* MnFe<sub>3</sub>Co<sub>2</sub> (space group Cmmm, orthorhombic), (010) facet, 11.9 Å thick: PBEsol+DMFT computed band gap 0.0 eV
* LaCsSTe (space group R3m): DFT-HSE06 computed band gap 2.3 eV
* Ru<sub>2</sub>Co<sub>2</sub>NiSi<sub>10</sub>, thin film exposing the (110) face, around 9 Å in thickness, indices relative to the ordered structure's axes, outermost Co exchanged for V: DFT-PBEsol computed band gap 0.0 eV
* Ba<sub>3</sub>Pd<sub>2</sub>Ge<sub>4</sub> (space group C2/m, monoclinic), (110) facet, 4.0 Å thick: DFT-HSE06 computed band gap 0.3 eV
* ScBiSb2Se6 (space group Cm), sheet, 2 layers: HSE06+D3 computed band gap 0.8 eV
* MoIr (space group P4/mmm), (110) surface, 7.7 Å film: DFT-HSE06 computed band gap 0.0 eV [observed: bulk MoIr (Pmma): band gap 0 eV (a metal, no gap)]
* Y<sub>2</sub>ScGa<sub>6</sub> (space group P6/mmm, hexagonal): DFT-r2SCAN computed band gap 0.0 eV
* YSc<sub>2</sub>N (space group R-3m, rhombohedral), (11-20) facet, 9.7 Å thick: DFT-HSE06 computed band gap 0.0 eV
* ordered W<sub>0.5</sub>Mo<sub>0.5</sub>, thin film exposing the (100) face, thickness: approx. 8 Å: rev-vdW-DF2 computed band gap 0.0 eV
* lithium aluminum selenide (space group Pna2<sub>1</sub>, orthorhombic), (010) facet, 4.1 Å thick: HSEsol computed band gap 3.7 eV [observed: bulk LiAlSe2 (Pna21): band gap 3.6 eV (powder, optical band gap)]
* Y<sub>3</sub>PdAl<sub>3</sub>Si<sub>2</sub>, thin film exposing the (10-10) face, around 12 Å in thickness, indices relative to the ordered structure's axes, outermost Y exchanged for Lu: HISS computed band gap 0.0 eV
* Mg2Zn3S4Se (space group I-4m2), (100) surface, 3.9 Å film: HSE12 computed band gap 4.2 eV
* TiAu<sub>3</sub>Zn<sub>2</sub> (space group P4/mmm, tetragonal): DFT (LDA) computed band gap 0.0 eV
* SrScSn (space group P4/nmm, tetragonal), (100) facet, 11.9 Å thick: DFT (LDA) computed band gap 0.0 eV
* TiNbSb (space group I4mm, tetragonal), (100) facet, 7.0 Å thick: vdW-DF3-opt2 computed band gap 0.0 eV
* Ti<sub>3</sub>Ni<sub>2</sub>Al (space group P4/mmm, tetragonal): DFT-HSE06 computed band gap 0.0 eV
* CaAu2AgAl2 (space group P-3m1): rMS-RPBEl computed band gap 0.0 eV
* V<sub>2</sub>W, thin film exposing the (10-10) face, roughly 11 Å in thickness, a {211} face of the cubic parent, outermost vanadium substituted with niobium: MS-PBEl computed band gap 0.0 eV
* Pb<sub>4</sub>SnSe<sub>2</sub>Te<sub>3</sub> (space group Imm2, orthorhombic): HSE12s computed band gap 0.6 eV
* CrClBr2 (space group C2/m), sheet, 2 layers: rev-vdW-DF2 computed band gap 1.5 eV
* marcasite-type osmium ditelluride, (100) facet, 21.1 Å thick: DFT-r2SCAN computed band gap 0.0 eV
* Nb<sub>6</sub>FeAs<sub>2</sub> (space group P-62m, hexagonal), (10-10) facet, 6.1 Å thick: DFT-HSE06 computed band gap 0.0 eV
* KUF6 (space group R-3), (11-20) surface, 3.8 Å film: DFT-HSE06 computed band gap 4.3 eV
* W<sub>4</sub>Mo<sub>4</sub>Cr (space group Fmmm, orthorhombic), (110) facet, 8.0 Å thick: HSE12s computed band gap 0.0 eV